{"compound": "Au3Co3Fe2", "space_group": "Pmmm", "method": "PET-OMat-S (machine-learned potential)", "Hill-averaged shear modulus GH [GPa]": 61.43, "E_VRH [GPa]": 163.7}
{"compound": "InN2Sc", "space_group": "R-3m", "method": "PET-OMat-S+D3(BJ) (machine-learned potential)", "Hill-averaged shear modulus GH [GPa]": 104.9, "E_VRH [GPa]": 262.6, "elastic stiffness coefficient c11 [GPa]": 353.3, "elastic stiffness coefficient c12 [GPa]": 103.2, "elastic stiffness coefficient c13 [GPa]": 89.63, "elastic stiffness coefficient c33 [GPa]": 317.3}
{"compound": "Si2TiZr", "space_group": "Cmmm", "method": "MACE-MPA-0 (machine-learned potential)", "Hill-averaged shear modulus GH [GPa]": 33.97, "E_VRH [GPa]": 92.76}
{"compound": "S4SeSn5", "space_group": "C2/m", "method": "SevenNet-l3i5 (machine-learned potential)", "Hill-averaged shear modulus GH [GPa]": 21.92, "E_VRH [GPa]": 58.18, "Poisson's ratio from the Hill-averaged bulk and shear moduli": 0.327, "longitudinal sound velocity vl (polycrystalline) [km s⁻¹]": 4.043, "speed of sound (shear waves, polycrystal) [km s⁻¹]": 2.050, "ΘD (elastic) [K]": 232.4}
{"compound": "Al3Au2In", "space_group": "Fmm2", "method": "MACE-MPA-0 (machine-learned potential)", "Hill-averaged shear modulus GH [GPa]": 16.65, "E_VRH [GPa]": 46.87}
{"compound": "Cd3HgS3Se", "space_group": "P3m1", "method": "PET-OMat-S (machine-learned potential)", "Hill-averaged shear modulus GH [GPa]": 16.53, "E_VRH [GPa]": 44.70, "elastic stiffness coefficient c11 [GPa]": 73.39, "elastic stiffness coefficient c12 [GPa]": 41.94, "elastic stiffness coefficient c13 [GPa]": 35.01, "elastic stiffness coefficient c33 [GPa]": 81.67}
{"compound": "Ag2Co3", "space_group": "R-3m", "method": "EAM (force field)", "Hill-averaged shear modulus GH [GPa]": 49.09, "E_VRH [GPa]": 132.4, "elastic stiffness coefficient c11 [GPa]": 229.5, "elastic stiffness coefficient c12 [GPa]": 112.8, "elastic stiffness coefficient c13 [GPa]": 98.83, "elastic stiffness coefficient c33 [GPa]": 230.2}
{"compound": "Cl12Cs4GeHf", "space_group": "R-3m", "method": "PET-OMat-S (machine-learned potential)", "Hill-averaged shear modulus GH [GPa]": 4.36, "E_VRH [GPa]": 11.24, "elastic stiffness coefficient c11 [GPa]": 14.75, "elastic stiffness coefficient c12 [GPa]": 5.87, "elastic stiffness coefficient c13 [GPa]": 5.54, "elastic stiffness coefficient c33 [GPa]": 16.17}
{"compound": "Au4MgSn", "space_group": "F-43m", "method": "MACE-MPA-0 (machine-learned potential)", "Hill-averaged shear modulus GH [GPa]": 8.36, "E_VRH [GPa]": 24.27, "elastic stiffness coefficient c11 [GPa]": 88.81, "elastic stiffness coefficient c12 [GPa]": 82.11, "elastic stiffness coefficient c44 [GPa]": 15.14}
{"compound": "BaGe6N8", "space_group": "Imm2", "method": "PET-MAD-S 1.6 (machine-learned potential)", "Hill-averaged shear modulus GH [GPa]": 75.50, "E_VRH [GPa]": 187.9, "Poisson's ratio from the Hill-averaged bulk and shear moduli": 0.245, "longitudinal sound velocity vl (polycrystalline) [km s⁻¹]": 6.379, "speed of sound (shear waves, polycrystal) [km s⁻¹]": 3.709, "ΘD (elastic) [K]": 510.6}
{"compound": "B2 CaHg", "method": "PET-OMAD-S (machine-learned potential)", "Hill-averaged shear modulus GH [GPa]": 22.11, "E_VRH [GPa]": 55.79, "elastic stiffness coefficient c11 [GPa]": 60.46, "elastic stiffness coefficient c12 [GPa]": 28.28, "elastic stiffness coefficient c44 [GPa]": 27.36, "Poisson's ratio from the Hill-averaged bulk and shear moduli": 0.262}
{"compound": "Na2NbO6Ta", "space_group": "P4/mmm", "method": "PBEsol", "Hill-averaged shear modulus GH [GPa]": 112.5, "E_VRH [GPa]": 284.4, "elastic stiffness coefficient c11 [GPa]": 455.8, "elastic stiffness coefficient c12 [GPa]": 73.52, "elastic stiffness coefficient c13 [GPa]": 73.47}
{"compound": "lonsdaleite (carbon)", "measured": "C (diamond, Fd-3m): shear modulus = 535 GPa (isotropic average), Young's modulus = 1100 GPa (approximate value)", "method": "MACE-MPA-0 (machine-learned potential)", "Hill-averaged shear modulus GH [GPa]": 427.4, "E_VRH [GPa]": 953.2, "elastic stiffness coefficient c11 [GPa]": 1070, "elastic stiffness coefficient c12 [GPa]": 177.0, "elastic stiffness coefficient c13 [GPa]": 1.78, "elastic stiffness coefficient c33 [GPa]": 1216}
{"compound": "InGa2AlO6", "space_group": "R3", "method": "MACE-MPA-0 (machine-learned potential)", "Hill-averaged shear modulus GH [GPa]": 82.64, "E_VRH [GPa]": 215.9, "elastic stiffness coefficient c11 [GPa]": 332.0, "elastic stiffness coefficient c12 [GPa]": 152.4, "elastic stiffness coefficient c13 [GPa]": 108.4, "elastic stiffness coefficient c33 [GPa]": 285.5}
{"compound": "H4Li2Pd", "space_group": "I4/mmm", "method": "PBE", "Hill-averaged shear modulus GH [GPa]": 12.51, "E_VRH [GPa]": 32.93, "elastic stiffness coefficient c11 [GPa]": 82.77, "elastic stiffness coefficient c12 [GPa]": 6.16, "elastic stiffness coefficient c13 [GPa]": 6.51}
{"compound": "FeMnPdPt", "space_group": "Pmmm", "method": "MACE-MPA-0 (machine-learned potential)", "remark": "not the ground state", "Hill-averaged shear modulus GH [GPa]": 71.70, "E_VRH [GPa]": 189.7, "Poisson's ratio from the Hill-averaged bulk and shear moduli": 0.323, "longitudinal sound velocity vl (polycrystalline) [km s⁻¹]": 4.806, "speed of sound (shear waves, polycrystal) [km s⁻¹]": 2.457, "ΘD (elastic) [K]": 336.7}
{"compound": "Nb2WMo3", "space_group": "Cmm2", "method": "SevenNet-l3i5 (machine-learned potential)", "Hill-averaged shear modulus GH [GPa]": 43.99, "E_VRH [GPa]": 124.4}
{"compound": "MoN4Nb2Ti", "space_group": "P3m1", "method": "PET-MAD-S 1.6 (machine-learned potential)", "Hill-averaged shear modulus GH [GPa]": 181.8, "E_VRH [GPa]": 439.5, "elastic stiffness coefficient c11 [GPa]": 456.9, "elastic stiffness coefficient c12 [GPa]": 129.3, "elastic stiffness coefficient c13 [GPa]": 138.0, "elastic stiffness coefficient c33 [GPa]": 550.2}
{"compound": "AlInPSb", "space_group": "P3m1", "method": "PET-MAD-S 1.6 (machine-learned potential)", "Hill-averaged shear modulus GH [GPa]": 27.89, "E_VRH [GPa]": 71.94, "elastic stiffness coefficient c11 [GPa]": 97.54, "elastic stiffness coefficient c12 [GPa]": 41.69, "elastic stiffness coefficient c13 [GPa]": 28.66, "elastic stiffness coefficient c33 [GPa]": 120.6}
{"compound": "GaP (gallium phosphide)", "system": "lattice fixed to that of GaAs", "measured": "unstrained GaP (F-43m): shear modulus = 56.5 GPa, C44 = 70.33 GPa (single crystal, 300 K); unstrained GaP (cubic ZnS structure, F-43m): C11 = 141.2 GPa; unstrained GaP (cubic, F-43m): C12 = 62.5 GPa (single crystal); unstrained GaP (zincblende, F-43m): Young's modulus = 142.9 GPa (isotropic polycrystal average)", "method": "LDA", "Hill-averaged shear modulus GH [GPa]": 48.73, "E_VRH [GPa]": 110.3, "elastic stiffness coefficient c11 [GPa]": 100.0, "elastic stiffness coefficient c12 [GPa]": 24.79, "elastic stiffness coefficient c44 [GPa]": 57.96}
{"compound": "ZnAl2O4 (zinc aluminate)", "space_group": "Fd-3m", "system": "lattice fixed to that of ZnGa2O4", "measured": "unstrained ZnAl2O4 (Fd-3m): Young's modulus = 282 GPa (polycrystal); unstrained ZnAl2O4 (gahnite, Fd-3m): shear modulus = 95.1 GPa (Voigt-Reuss-Hill average, Brillouin scattering); unstrained ZnAl2O4 (spinel, Fd-3m): C11 = 295 GPa (single crystal, 298 K, Brillouin scattering), C12 = 163 GPa (single crystal, 298 K, Brillouin scattering), C44 = 139 GPa (single crystal, 298 K, Brillouin scattering)", "method": "r2SCAN", "Hill-averaged shear modulus GH [GPa]": 98.33, "E_VRH [GPa]": 239.6, "elastic stiffness coefficient c11 [GPa]": 224.5, "elastic stiffness coefficient c12 [GPa]": 100.3, "elastic stiffness coefficient c44 [GPa]": 133.8}
{"compound": "Hg2Mn4Se5Te", "space_group": "P3m1", "method": "SevenNet-l3i5 (machine-learned potential)", "Hill-averaged shear modulus GH [GPa]": 9.36, "E_VRH [GPa]": 26.18, "elastic stiffness coefficient c11 [GPa]": 59.91, "elastic stiffness coefficient c12 [GPa]": 43.84, "elastic stiffness coefficient c13 [GPa]": 34.84, "elastic stiffness coefficient c33 [GPa]": 49.01}
{"compound": "Mg3ZnO4", "space_group": "Cmmm", "method": "MACE-MPA-0 (machine-learned potential)", "Hill-averaged shear modulus GH [GPa]": 96.08, "E_VRH [GPa]": 238.6, "energy difference ΔE with respect to the P3m1 phase [meV atom⁻¹]": -31.50, "Poisson's ratio from the Hill-averaged bulk and shear moduli": 0.242, "longitudinal sound velocity vl (polycrystalline) [km s⁻¹]": 8.098, "speed of sound (shear waves, polycrystal) [km s⁻¹]": 4.726}
{"compound": "NiRu11", "space_group": "Pmm2", "method": "SevenNet-l3i5 (machine-learned potential)", "Hill-averaged shear modulus GH [GPa]": 83.65, "E_VRH [GPa]": 229.3, "Poisson's ratio from the Hill-averaged bulk and shear moduli": 0.371, "longitudinal sound velocity vl (polycrystalline) [km s⁻¹]": 5.891, "speed of sound (shear waves, polycrystal) [km s⁻¹]": 2.669, "ΘD (elastic) [K]": 373.6}